First-principles data

## BiTaO4 (P-1)
SCAN0 results
computed largest gap near EF: 5.151 eV
computed electronic gap between occupied and empty levels: 5.151 eV
expt.: band gap = 2.77 eV (powder, UV-visible diffuse reflectance)

## ScPtGaAl (Cmc2₁, no. 36), point defect Cd_Al, substitution level 1/8
GGA-PBEsol results
electronic density of states near the Fermi level (within about 0.4 eV): 0.434 states/eV per atom

## Ba6Au3AsP2 (Immm)
r²SCAN results
average volume per atom: 30.9 Å³ per atom

## In₂Te, thin film exposing the (100) face, approximately 9 Å thick, with Ag on the outermost In sites
r²SCAN results
electronic density of states near the Fermi level (within about 0.2 eV): 0.455 states/eV per atom

## braggite (PdPt₃S₄)
HSE results
computed largest gap near EF: 1.221 eV
computed electronic gap between occupied and empty levels: 1.221 eV

## Rh4Sn3As (Pm), Ni substituting for Rh (next to 1 As, 2 Rh and 5 Sn), 1 in 16
GGA-PBEsol results
substitution energy: 0.37 eV

## TiCrAlC(11-20) surface (P-6m2, no. 187), film 7.3 angstroms in thickness
r²SCAN results
remark: doubtful
computed band-gap energy: 0.00 eV

## Ca₃MgIn₁₂ (P4/mmm, no. 123), neutral point defect V_In (site 5 of 5), 32-atom simulation cell
GGA-PBEsol results
electronic density of states near the Fermi level (within about 0.4 eV): 0.514 states/eV per atom

## AuAg₅Zn₆ (P-1, no. 2), neutral point defect V_Ag (site 1 of 3), 24-atom simulation cell
HSE results
remark: doubtful: the k-mesh, or the interpolation on it, may be too coarse
electronic density of states near the Fermi level (within about 0.4 eV): 0.229 states/eV per atom

## TiNiGe (Pnma, no. 62)
r²SCAN results
average volume per atom: 13.7 Å³ per atom

## BeHgZnS3 (Imm2), (100) surface, 5.6 Å film
HSE results
average nearest-neighbour interatomic distance: 2.232 angstrom
film thickness (nucleus to nucleus): 4.286 angstrom
shortest nearest-neighbor distance: 2.049 angstrom

## Y₂ZnAl (P4/mmm, no. 123)
r²SCAN+SOC results
remark: doubtful: it includes the strain energy of another functional's geometry
ΔHf: -0.45 eV/atom

## TiPd (P4/mmm)
TM results
electronic density of states near the Fermi level (within about 0.4 eV): 1.173 states/eV per atom

## Y2Hf2N3 (C2/m), neutral N vacancy (next to 3 Hf and 3 Y), 35-atom cell
r²SCAN results
electronic density of states near the Fermi level (within about 0.4 eV): 0.397 states/eV per atom

## CdSnO3 (P21/m), (010) surface, 9.8 Å film
r²SCAN results
E_vac − E_VBM: 6.24 eV

## NaRuBi₂O₆ (R3, no. 146), neutral point defect Ru_Bi (site 1 of 2), 30-atom host supercell, chemical potentials taken from the elemental phases
optB88-vdW results
remark: doubtful: it includes the strain energy of another functional's geometry
E_form: 1.42 eV